SbI5F6 (P-1): calculated and measured properties

Volume
- calculated, r²SCAN+rVV10: 25.74 Å³/atom
- lab: 27.74 Å³/atom (diffraction)